Computed values

fluorite-type PbO2 was studied in GGA-PBEsol, where its atomic volume equals 12.6 Å^3/atom. Experiment gives PbO2 (P42/mnm) a volume of 13.88 Å³/atom (diffraction).

CrPt4 (space group P-1) (-1.2% biaxial strain in the (100) plane) was studied in MACE-MPA-0 (machine-learned potential), where its atomic volume equals 15.0 Å^3/atom.

ZrCuGe (space group I4/mmm, No. 139) was studied in r²SCAN, where its atomic volume equals 16.3 Å^3/atom.

Within r²SCAN, BeCu4S5 (space group R3m, No. 160) (under biaxial strain of +1% in the (11-20) plane) is found to have an atomic volume of 16.8 Å^3/atom.

Within r2SCAN+rVV10+SOC, C4H12F4O2Te2Ge2 (space group P-1, No. 2) (under 4.5 GPa pressure) is found to have an atomic volume of 9.8 Å^3/atom.

Within MACE-MPA-0 (machine-learned potential), Pb2SnHf3O9 (space group P4/mmm, No. 123) is found to have an atomic volume of 14.3 Å^3/atom.

Sr2LaMn2O7 (space group I4mm) (spins ferromagnetic) was studied in r²SCAN, where its atomic volume equals 12.5 Å^3/atom.

La2AgSi (space group Fm-3m, No. 225) was studied in PET-OMAD-S (machine-learned potential), where its atomic volume equals 25.2 Å^3/atom.

TiNb3S8 (space group P-3m1, No. 164) (under biaxial strain of -2% in the (0001) plane) was studied in r2SCAN+D3(BJ), where its atomic volume equals 18.6 Å^3/atom.

Within LDA, VTe2 (space group P63mc, No. 186) (under 2 GPa pressure) (remark: doubtful) is found to have an atomic volume of 22.6 Å^3/atom. As measured, VTe2 (C2/m) at ambient pressure has a volume of 24.47 Å³/atom (diffraction).

Within r²SCAN, GaAl4P4Sb (space group R3m, No. 160) is found to have an atomic volume of 22.1 Å^3/atom.

TiMo (space group Pmmn, No. 59) was studied in r²SCAN, where its atomic volume equals 16.1 Å^3/atom.

wolframite NiWO4 (under biaxial strain of +1% in the (010) plane) was studied in r²SCAN, where its atomic volume equals 10.8 Å^3/atom. Measurements on unstrained NiWO4 (P2/c) find a volume of 10.65 Å³/atom (diffraction).

Within GGA-PBEsol, NiPtAuZn (space group P4/mmm) (no spin) is found to have an atomic volume of 13.9 Å^3/atom.

Pd5Ag4 (space group I4/mmm) was studied in EAM (force field), where its atomic volume equals 15.6 Å^3/atom.

Within PBEsol+D3(BJ), AuIn3P2Te2 (space group P-4m2) is found to have an atomic volume of 28.0 Å^3/atom.

Pb2HgSTeSe (space group Cm, No. 8) was studied in r²SCAN, where its atomic volume equals 29.0 Å^3/atom.

Ca2ScAgS4 (space group P2/m, No. 10) (+2.4% [100] uniaxial strain) was studied in GGA-PBEsol, where its atomic volume equals 20.5 Å^3/atom.

Cd3Zn2S5 (space group I-4m2) was studied in LDA, where its atomic volume equals 21.7 Å^3/atom.

Within r2SCAN+SOC, Ti3Mo5 (space group P4/mmm, No. 123) is found to have an atomic volume of 15.7 Å^3/atom.

ScTiPbN (space group P-3m1, No. 164) (ordered P-3m1 structure with 17% unlike-atom pairs) was studied in r2SCAN+SOC, where its atomic volume equals 16.2 Å^3/atom.

PbGeSi4N8 (space group I-4, No. 82) was studied in HSE, where its atomic volume equals 10.8 Å^3/atom.

Within PET-OMat-S (machine-learned potential), Mg2MnSe3 (space group Imm2, No. 44) (under 4 GPa pressure) is found to have an atomic volume of 24.5 Å^3/atom.

WTiTe4 (space group Cm, No. 8) was studied in r2SCAN+rVV10, where its atomic volume equals 25.7 Å^3/atom.

Ag2CaSiS4 (space group Pmn21, No. 31) (under biaxial strain of +1.5% in the (001) plane) was studied in GGA-PBEsol, where its atomic volume equals 22.5 Å^3/atom.

Within SOGGA, tetragonal LaVO4 (space group I41/amd) (-1% uniaxial strain along [100]) is found to have an atomic volume of 14.7 Å^3/atom. As measured, unstrained LaVO4 (P21/c) has a volume of 13.91 Å³/atom (diffraction).

NiTi (space group P-3) (+1% biaxial strain in the (0001) plane) was studied in r²SCAN, where its atomic volume equals 13.4 Å^3/atom. Experimentally, unstrained NiTi (P-3) has a volume of 13.66 Å³/atom (diffraction).

Within HSE, HgMg5Se4Te2 (space group P3m1, No. 156) is found to have an atomic volume of 29.1 Å^3/atom.

Within PET-MAD-S 1.6 (machine-learned potential), Pb3Sn2SeTe4 (space group Imm2, No. 44) is found to have an atomic volume of 33.1 Å^3/atom.

HfFeAl5 (space group P4/mmm, No. 123) (under 10 GPa pressure) was studied in GGA-PBEsol, where its atomic volume equals 14.7 Å^3/atom.

Within GGA-PBEsol, LaNbVSi2C (space group P4/mmm, No. 123) is found to have an atomic volume of 16.2 Å^3/atom.

Au2SnSb (space group P4/mmm, No. 123) (-0.8% [110] uniaxial strain) was studied in PET-MAD-S 1.6 (machine-learned potential), where its atomic volume equals 23.2 Å^3/atom.